DFT results

We ran DFT (r2SCAN) on hexagonal niobium monosulfide [P-6m2, hexagonal] and found that its calculated density is 6.64 g/cm³, its decomposition energy (negative if stable) is 83 meV atom⁻¹, its cohesive energy of the solid is 5.76 eV atom⁻¹ and its N(E<sub>F</sub>) is 0.63 per eV per atom.
When cubic In<sub>3</sub>P<sub>4</sub>Tl [P-43m, cubic] is calculated with r2SCAN+rVV10, the ΔE<sub>f</sub> is -0.2 eV atom⁻¹.
We ran HSE06, with r2SCAN's spin-orbit correction on orthorhombic BCuSe<sub>2</sub> [Pna2<sub>1</sub>, orthorhombic] (wavelength: 355, thickness: 2000, diameter: 80, bias: 5, gap: HSE06, bands: semilocal) and found that its calculated band gap energy E<sub>g</sub> of the photodiode material is 2.57 eV.
When tetragonal beryllium silicate [I-42m, tetragonal] is calculated with DFT (r2SCAN), the clamped-ion permittivity ε<sub>∞</sub> computed with the r2SCAN functional is 2.84.
When monoclinic Bi<sub>2</sub>CsRb [P2<sub>1</sub>/c, monoclinic] (temperature: 300) is calculated with hybrid DFT (HSE06), the largest eigenvalue of the κ<sub>l</sub> tensor at 300 K (HSE06 + BTE) is 0.32 W m-1 K-1, the average isotopically pure lattice thermal conductivity at 300 K (BTE, HSE06) is 0.25 W m-1 K-1, the relative weight of the four-phonon channel in the scattering of phonons that carry heat, from HSE06-based Boltzmann transport at 300 K is 12.3 %, the phonon MFP at 50% of cumulative κ<sub>L</sub> at 300 K from the HSE06 Boltzmann transport equation is 10.3 nm, the BTE-calculated a-axis lattice thermal conductivity κ<sub>L</sub> at T = 300 K at the HSE06 level is 0.23 W m-1 K-1 and the phononic thermal conductivity κ<sub>ph</sub> parallel to the crystallographic b axis at 300 K from the BTE at the HSE06 level is 0.32 W m-1 K-1.
We ran DFT (r2SCAN) on ZnGaPS [R3m] (temperature: 300, grain: 20) and found that its phonon thermal conductivity κ<sub>ph</sub> in the direction where it is highest, from the Boltzmann equation with r2SCAN at 300 K is 33.10 W m-1 K-1, its direction-averaged phonon thermal conductivity of the isotopically pure crystal at 300 K from the Boltzmann transport equation with r2SCAN is 32.67 W m-1 K-1, its fractional four-phonon contribution to the inverse lifetime of heat-carrying phonons at 300 K from Boltzmann transport theory at the r2SCAN level is 10.7 %, its phonon mean free path at 50% cumulative lattice thermal conductivity at 300 K (BTE, r2SCAN) is 415.9 nm, its r2SCAN phonon thermal conductivity in the a direction at 300 K from Boltzmann transport theory is 30.31 W m-1 K-1 and its b-axis lattice thermal conductivity at 300 K from the Boltzmann transport equation with r2SCAN is 30.31 W m-1 K-1.
When triclinic O<sub>12</sub>YZr<sub>5</sub> [P1, triclinic] is calculated with r2SCAN with independent particles and HSE06's gap, at long wavelengths, the static birefringence Δn (IPA) is 0.176 and the index of refraction n(λ → ∞) at the independent-particle level is 2.18.
When orthorhombic BaCsSb [Pnma, orthorhombic] is calculated with hybrid DFT (HSE06), the calculated energy gap is 1.8 eV.
We ran r2SCAN with the gap of HSE06, with independent particles on cubic LiNiScSi [F-43m, cubic] and found that its film k at 365 nm is 2.09 and its film n at 365 nm is 3.61.
We ran r2SCAN+U on orthorhombic Ba<sub>2</sub>Cu<sub>2</sub>O<sub>5</sub>Ra [Cmcm, orthorhombic] and found that its average volume per atom is 17 Å³ per atom.
When HfTe [P-6m2] is calculated with DFT (r2SCAN), the G-modulus is 61 GPa and the Young modulus is 153 GPa.
When orthorhombic CoGa<sub>2</sub>GeNi<sub>2</sub> [Amm2, orthorhombic] is calculated with DFT (r2SCAN), the average volume per atom is 14 Å³ per atom.
We ran DFT (r2SCAN) on Cr2SiO5 [P-1] and found that its calculated density is 4.41 g/cm³, its decomposition energy (negative if stable) is 21 meV atom⁻¹ and its cohesive energy of the solid is 5.86 eV atom⁻¹.
We ran DFT (r2SCAN) on BaPb3Dy2Ta2O12 [P21] and found that its average volume per atom is 15 Å³ per atom.
When cubic tin [I-43m, cubic] is calculated with hybrid DFT (HSE06), the average volume per atom is 38 Å³ per atom. In the lab, Sn (I41/amd) shows a volume of 27.06 Å³/atom (298 K, diffraction).
When tetragonal aluminum monoxycarbide [I-42d, tetragonal] is calculated with hybrid DFT (HSE06), the net magnetic moment μ is 0.0 μB/atom.
When tetragonal BeMgP<sub>4</sub>Sn<sub>2</sub> [I-4, tetragonal] is calculated with DFT (r2SCAN), the clamped-ion permittivity ε<sub>∞</sub> computed with the r2SCAN functional is 9.18.
We ran hybrid DFT (HSE06) on rhombohedral aluminum vanadate [R-3, rhombohedral] and found that its calculated minimum direct band gap is 4.55 eV.
When trigonal CoCu<sub>3</sub>O<sub>6</sub>Rh<sub>2</sub> [P-3m1, trigonal] (temperature: 300) is calculated with r2SCAN+U, the phonon thermal conductivity κ<sub>ph</sub> in the direction where it is highest, from the Boltzmann equation with r2SCAN+U at 300 K is 65.57 W m-1 K-1, the average κ<sub>L</sub> at 300 K without isotope scattering (r2SCAN+U, phonon BTE) is 61.05 W m-1 K-1, the Γ<sub>4ph</sub>/Γ<sub>total</sub> of heat-carrying phonons at 300 K (r2SCAN+U, BTE) is 13.5 %, the MFP above which phonons contribute half of κ<sub>L</sub> at 300 K from the Boltzmann transport equation with r²SCAN+U is 76.7 nm, the BTE-calculated LTC along the a axis at 300 K using r2SCAN+U is 65.57 W m-1 K-1 and the r2SCAN+U phonon thermal conductivity in the b direction at 300 K from the Boltzmann transport equation is 65.57 W m-1 K-1.
We ran hybrid DFT (HSE06) on orthorhombic BBeGaO<sub>4</sub> [I2<sub>1</sub>2<sub>1</sub>2<sub>1</sub>, orthorhombic] and found that its calculated minimum direct band gap is 6.34 eV.
When tetragonal CoFeMnSi [P4<sub>2</sub>/mmc, tetragonal] is calculated with DFT (r2SCAN), the net magnetic moment μ is 1.0 μB/atom. In the lab, CoFeMnSi (F-43m) shows a saturation moment per atom of 1.012 μB (5 K, SQUID magnetometry).
When rhombohedral CaS<sub>2</sub>Tl<sub>2</sub> [R-3m, rhombohedral] is calculated with hybrid DFT (HSE06), the calculated energy gap is 1.6 eV.
When orthorhombic rhodium silicide [Pnma, orthorhombic] is calculated with DFT (r2SCAN), the net magnetic moment μ is 0.0 μB/atom.
When trigonal CMoTc<sub>6</sub> [P3m1, trigonal] is calculated with r2SCAN with the coupling to phonons, the Sommerfeld constant from r2SCAN with any spin-orbit coupling correction included is 30.91 mJ/(mol K²).
We ran DFT (r2SCAN) on monoclinic Al<sub>2</sub>N<sub>4</sub>TiZn [Pc, monoclinic] (remark: without LO-TO splitting) and found that its ω<sub>max</sub>(Γ) is 776 cm-1.
We ran DFT (r2SCAN) on tetragonal OV<sub>8</sub> [P4<sub>2</sub>/mnm, tetragonal] and found that its calculated energy gap is 0.0 eV.
We ran r2SCAN+U on orthorhombic LaTiO3 [Pnma] and found that its ΔE<sub>f</sub> is -3.6 eV atom⁻¹.
When Li2ZrMoO6 [R3] is calculated with r2SCAN+U, the bulk modulus B<sub>0</sub> is 110 GPa.
We ran r2SCAN+rVV10 on monoclinic BrDyI<sub>3</sub>In [P2<sub>1</sub>/c, monoclinic] (remark: 4f moments left out) and found that its net magnetic moment μ is 0.0 μB/atom.
When tetragonal N<sub>5</sub>Ta<sub>4</sub> [I4/m, tetragonal] is calculated with r2SCAN, with independent particles, the film k at 365 nm is 1.59 and the film n at 365 nm is 1.65.
We ran DFT (r2SCAN) on the (1 0 -1) monoclinic HfMgN<sub>3</sub>Zr surface [C2/m, monoclinic] and found that its specific surface energy is 1.4 J m⁻².
When the (1 1 -2) monoclinic trifluoramine oxide surface [P2<sub>1</sub>/c, monoclinic] is calculated with r2SCAN+rVV10, the specific surface energy is 0.1 J m⁻².